{"formula": "HfNbS4", "sg": "P-3m1", "xc": "r2SCAN+D3(BJ)", "electronic DOS in a window of about ±0.4 eV centered on the Fermi energy [states/eV per atom]": 0.332}
{"formula": "CsSc3Au2Te6", "sg": "No. 12", "case": "(110) slab, thickness t = 12.0 Å", "xc": "DFT-LDA", "specific surface energy [J m⁻²]": 0.46}
{"formula": "Sb3GaSe4Te2", "case": "sheet", "xc": "PBE+D3(BJ)", "remark": "doubtful", "CBM depth below vacuum [eV]": 4.63}
{"formula": "Al2O3", "sg": "Pnnm", "xc": "GGA-PBEsol", "remark": "doubtful: it includes the strain energy of another functional's geometry", "formation energy per atom [eV atom⁻¹]": -2.94, "measured": "Al2O3 (α, R-3c): formation enthalpy = -1675.7 kJ/mol"}
{"formula": "In2GaAs3", "sg": "No. 44", "xc": "GGA-PBEsol", "volume per atom [Å³ per atom]": 26.3}
{"formula": "theta-Al2Cu", "sg": "I4/mcm", "case": "Pt substituting for Cu, 25% Pt", "xc": "GGA-PBEsol", "electronic DOS in a window of about ±0.4 eV centered on the Fermi energy [states/eV per atom]": 0.337}
{"formula": "Y2PCl3", "sg": "No. 123", "case": "neutral vacancy on the yttrium sublattice, 24-atom host supercell", "xc": "r²SCAN", "remark": "doubtful", "electronic DOS in a window of about ±0.4 eV centered on the Fermi energy [states/eV per atom]": 0.441}
{"formula": "InGa2P2As", "sg": "No. 44", "case": "(010) slab, thickness t = 8.0 Å", "xc": "GGA-PBEsol", "CBM depth below vacuum [eV]": 4.16}
{"formula": "Mn", "sg": "Fm-3m", "xc": "MEAM (force field)", "G_VRH [GPa]": 39.65, "VRH-averaged elastic modulus E [GPa]": 108.4, "c11 [GPa]": 162.6, "c12 [GPa]": 123.1, "c44 [GPa]": 63.03, "ν (Hill average)": 0.367, "measured": "Mn (I-43m): shear modulus = 80 GPa, Young's modulus = 200 GPa (293 K), Poisson's ratio = 0.24 (polycrystal, derived from measured elastic moduli)"}
{"formula": "NbRu3", "sg": "No. 123", "case": "cobalt substituting for ruthenium (site 2 of 2), (001)-oriented, in-plane biaxial strain of -1.6%, 1 of 24 sites doped", "xc": "GGA-PBEsol", "a-axis lattice constant [Å]": 3.788, "c [Å]": 3.901, "average nearest-neighbor distance at the 12-coordinate dopant site [Å]": 2.677, "change in average atomic volume [%]": -0.459}
{"formula": "B1 AlN", "case": "(110) slab, thickness t = 5.7 Å", "xc": "GGA-PBEsol", "nearest-neighbor distance averaged over all atoms [Å]": 1.907, "vertical distance between the film's topmost and bottommost nuclei [Å]": 4.231, "shortest interatomic distance d_min [Å]": 1.905}
{"formula": "YScAlN3", "sg": "No. 156", "case": "neutral yttrium-on-scandium antisite, 24-atom host supercell, chemical potentials taken from the elemental phases", "xc": "SevenNet-0 (machine-learned potential)", "energy of formation [eV]": 0.82}
{"formula": "SnGeO4", "sg": "Cmmm", "xc": "GGA-PBE", "bulk elastic modulus [GPa]": 188}
{"formula": "rutile NiF2", "sg": "P42/mnm", "case": "Au substituting for Ni, 1 in 8", "xc": "GGA-PBEsol", "remark": "not the ground state", "a-axis lattice constant [Å]": 4.656, "c [Å]": 3.162, "average nearest-neighbor distance at the 6-coordinate dopant site [Å]": 2.207, "change in average atomic volume [%]": 4.551}
{"formula": "ilmenite-type NiTiO3", "xc": "GGA-PBE", "bulk elastic modulus [GPa]": 180}
{"formula": "C", "sg": "No. 227", "xc": "HSE", "calculated smallest direct gap [eV]": 7.008, "measured": "smallest direct gap = 7.3 eV (ultraviolet reflectance with Kramers-Kronig analysis)"}
{"formula": "BiSbTe3", "sg": "C2/m", "case": "sheet, 2 layers", "xc": "HSE", "IP [eV]": 4.98}
{"formula": "GeSn2N4", "sg": "No. 122", "xc": "DFT-LDA", "volume per atom [Å³ per atom]": 13.0}
{"formula": "ordered Zr0.5Ti0.5O2", "sg": "No. 11", "case": "(010) slab, thickness t = 5.4 Å", "xc": "GGA-PBEsol", "CBM depth below vacuum [eV]": 3.93}
{"formula": "YbH2", "sg": "Pnma", "xc": "GGA-PBEsol", "a-axis lattice constant [Å]": 5.625, "b-axis lattice constant [Å]": 3.480, "c [Å]": 6.558, "mass per unit volume [g/cc]": 9.059, "nearest-neighbor distance averaged over all atoms [Å]": 2.232, "shortest interatomic distance d_min [Å]": 2.171, "measured": "a = 5.871, b = 3.561, c = 6.763 Å (diffraction, on the paper's own axes), density = 8.09 g/cm³ (orthorhombic)"}
{"formula": "α-cristobalite SiO2", "case": "germanium substituting for silicon, 1/8 substitution", "xc": "PBE0@PBE", "calculated width of the largest electronic gap close to EF [eV]": 7.665, "calculated highest occupied to lowest unoccupied eigenvalue gap [eV]": 7.665, "measured": "undoped SiO2 (phase not stated): band gap = 9.0 eV (300 K)"}
{"formula": "Ag2CuSn", "sg": "No. 11", "case": "(010) slab, thickness t = 7.0 Å", "xc": "r²SCAN", "electron work function [eV]": 4.47}
{"formula": "ordered Sr0.75Ca0.25", "sg": "No. 194", "xc": "GGA-PBEsol", "volume per atom [Å³ per atom]": 49.2}
{"formula": "rutile VO2", "sg": "No. 136", "case": "(001) slab, thickness t = 6.8 Å", "xc": "GGA-PBEsol", "remark": "doubtful: it includes the strain energy of another functional's geometry", "specific surface energy [J m⁻²]": 1.39}